Calculated properties

1. BaGeF6 in R-3m, (11-20) surface, 7.5 Å film: PBE+D3 electron affinity 3.5 eV
2. orthorhombic Ba2SnTiO6 in Amm2, orthorhombic, As-on-O substitution (As_O) (next to 1 Ti), substitution level 1/18: r2SCAN net spin moment of the cell 1 μB, largest spin moment on one atom 0.341 μB
3. monoclinic Co3Pd4 in C2/m, monoclinic, (100) face, 15.7 Å thin film: LDA mean distance to the nearest neighbour 2.490 Å, distance between the film's outermost nuclei 14.68 Å, shortest distance between two atoms 2.454 Å
4. monoclinic WMoS2Se2 in Cm, monoclinic, neutral antisite W on the Mo sublattice (W_Mo) (next to 5 S and 1 Se), 24-site supercell: HSE06@PBE theoretical widest gap near the Fermi level 1.223 eV, theoretical gap between filled and empty levels 1.223 eV; vs observed: WMoS2Se2 (alloy, P63/mmc): optical gap = 1.74 eV (nanostructure, UV-Vis absorbance)
5. SiGe in P21/m, S substituting for Ge (next to 3 Ge and 1 Si), under +2% of biaxial strain in the (001) plane ({110} on the underlying cubic axes), 1 in 16: PBEsol substitution energy 1.1 eV
6. orthorhombic ScGaN2 in Pmmn, orthorhombic: MACE-MPA-0 (machine-learned potential) volume 11 Å³/atom
7. In2AlGa3N6 in P1: SevenNet-0 (machine-learned potential) shear modulus (Hill average) 77.90 GPa, Young's modulus (Hill average) 201.6 GPa, highest zone-centre vibration of the computed cell 649.2 cm⁻¹, energy of mixing from InAl2N3 and InGa2N3 in the Cmc21 structure -2.205 meV/atom, Poisson's ratio (Hill average) 0.294, Vickers hardness (empirical estimate) 11.76 GPa
8. rhombohedral Cd5SeTe4 in R3m, rhombohedral, Sb-on-Te substitution (Sb_Te) (site 4 of 4), 25% Sb substitution: PBEsol (remark: doubtful) net spin moment of the cell 0.175 μB, largest spin moment on one atom 0.051 μB